Within HISS, antifluorite Mg2Ge (space group Fm-3m) (remark: without LO-TO splitting) is found to have a highest optical phonon frequency at Γ of 263 cm^-1.
Within HSEsol, alpha′-Ag3In is found to have an electronic DOS in a window of about ±0.2 eV centered on the Fermi energy of 0.234 states/eV per atom and an average Fermi velocity of 14.60 10⁵ m/s.
Within r2SCAN+rVV10, ZnSeO4 (space group I41/a) is found to have a formation energy per atom of -1.0 eV/atom. When ZnSeO4 (phase not stated) is measured, the formation enthalpy is -674 kJ/mol.
AlSb (space group P6_3/mmc) was studied in PET-OMat-S (machine-learned potential) (remark: doubtful: it relaxed to a cell whose proportions differ from the given one's by over 8%), where its average volume per atom equals 24 A^3/atom. Experiment gives AlSb (F-43m) a volume of 28.86 Å³/atom (diffraction).
Mg2AgZn2Hg (space group C2/m) was studied in PBEsol (remark: without LO-TO splitting), where its highest optical phonon frequency at Γ equals 257 cm^-1.
Within LDA, InSiTe3 (space group P-31m) ((0001) in-plane biaxial strain of +2.4%, no out-of-plane cell relaxation) is found to have an E_strain of 10.72 meV atom⁻¹ and a half-trace of the in-plane stress tensor (compression negative) of 2.330 GPa.
Ta2NbWGe2Si6 (space group I4mm) was studied in BEEF-vdW, where its formation energy per atom equals -0.3 eV/atom.
Within AFQMC, Li4HF3 (space group Pm-3m) is found to have a cohesive energy (E_coh) of 3.965 eV/atom.